DFT results

HSE06 predicts that Hf2TaO5N (P-1) has a computed least direct gap of 4.18 eV, a density of 10.37 g/cm³ and an energy above competing phases of 17 meV/atom. HSE06 predicts that ordered Sc0.2Al0.8N (R3m) has a computed least direct gap of 2.81 eV. Experimentally, Sc0.2Al0.8N (alloy, P63mc) has a band gap of 5.0 eV (film, absorption edge from spectroscopic ellipsometry). HSE06 predicts that Al2Cr2O9 (P-3m1) has a computed least direct gap of 3.56 eV. r2SCAN gives La2MnO6Ta (P2_1/c) a computed least direct gap of 0.46 eV. HSE06 predicts that As2O3 (diarsenic trioxide) (R-3c) has a computed least direct gap of 4.10 eV and a computed band gap with spin-orbit coupling of 4.00 eV. Experimentally, As2O3 (monoclinic, P21/c) has a band gap of 4.0 eV. Experimentally, As2O3 (phase not stated) has a band gap of 4.0 eV (approximate value). HSE06 predicts that Ca3MgGa6O12(O2) (R3m) has a computed least direct gap of 4.29 eV, a computed band gap with spin-orbit coupling of 4.28 eV, a density of 3.59 g/cm³ and an energy above competing phases of 51 meV/atom. HSE06 predicts that Bi2PtO4 (Cmce) has a computed least direct gap of 0.72 eV and a computed band gap with spin-orbit coupling of 0.53 eV. HSE06 predicts that Al2Te3 (Cc) has a computed least direct gap of 2.25 eV and a computed band gap with spin-orbit coupling of 1.99 eV. Experimentally, Al2Te3 (phase not stated) has a band gap of 2.4 eV. Experimentally, Al2Te3 (wurtzite, P63mc) has an optical gap of 2.2 eV (300 K). HSE06 gives Zn2P2S6 (zinc phosphorus trisulfide) (C2/m) a computed least direct gap of 3.66 eV, a density of 2.83 g/cm³ and an energy above competing phases of 16 meV/atom. In experiments on it, the density is 3.18 g/cm³ (monoclinic). HSE06 gives OPScZn (R-3m) a computed least direct gap of 1.64 eV, a density of 4.43 g/cm³ and an energy above competing phases of 116 meV/atom. HSE06 gives CaAl2Si2-type BaMg2As2 (P-3m1) a computed least direct gap of 2.16 eV. HSE06 predicts that O12Sc7Y (C2/c) has a computed least direct gap of 5.77 eV, a density of 4.05 g/cm³ and an energy above competing phases of 15 meV/atom. HSE06 gives F4RbSc (Cmc2_1) a computed least direct gap of 8.70 eV. HSE06 predicts that CaBiZnVO6 (Pnma) has a computed least direct gap of 4.46 eV. HSE06 predicts that Bi2NiO6 (P4_2/mnm) has a computed least direct gap of 0.78 eV, a density of 8.49 g/cm³ and an energy above competing phases of 72 meV/atom. HSE06 predicts that AcBaNO3Si (Pnma) has a computed least direct gap of 4.19 eV. HSE06 gives KTlBr4 (I4mm) a computed least direct gap of 2.55 eV. HSE06 predicts that LiN5Sc2Ti2 (P4_1) has a computed least direct gap of 1.85 eV and a density of 4.29 g/cm³. HSE06 gives La2O6PdZn (P2_1/c) a computed least direct gap of 3.03 eV, a computed band gap with spin-orbit coupling of 2.99 eV, a density of 7.29 g/cm³ and an energy above competing phases of -6 meV/atom. HSE06 predicts that CaGaN3Sn (Cc) has a computed least direct gap of 2.57 eV, a computed band gap with spin-orbit coupling of 2.57 eV, a density of 5.17 g/cm³ and an energy above competing phases of 22 meV/atom. r2SCAN gives IrSeSi (P2_1/c) a computed least direct gap of 1.31 eV. HSE06 gives NaInSe2 (R-3m) a computed least direct gap of 2.11 eV and a computed band gap with spin-orbit coupling of 1.78 eV. HSE06 predicts that Al7NO9 (C2/m) has a computed least direct gap of 4.46 eV. HSE06 predicts that K3Ca12Bi4Se3I3Br6 (Pm-3n) has a computed least direct gap of 2.26 eV. HSE06 gives Al2O7Si2 (P-1) a computed least direct gap of 7.74 eV. HSE06 predicts that Gd6MoO12 (R-3) has a computed least direct gap of 3.54 eV. HSE06 predicts that AsFrS3 (Immm) has a computed least direct gap of 2.49 eV. HSE06 predicts that ordered AlSb0.5As0.5 (R3m) has a computed least direct gap of 1.19 eV. HSE06 gives CaTiO3 (calcium titanium oxide) (R-3) a computed least direct gap of 5.43 eV. Experiment gives CaTiO3 (orthorhombic perovskite, Pnma) a smallest direct gap of 3.5 eV (Gamma-Gamma, approximate). HSE06 gives BiKO6Te (P312) a computed least direct gap of 3.18 eV and a computed band gap with spin-orbit coupling of 3.11 eV. HSE06 gives Na3CdOF3 (P4/mmm) a computed least direct gap of 4.30 eV and a computed band gap with spin-orbit coupling of 2.16 eV. HSE06 predicts that AgIrO2 (R-3m) has a computed least direct gap of 2.00 eV and a computed band gap with spin-orbit coupling of 1.45 eV.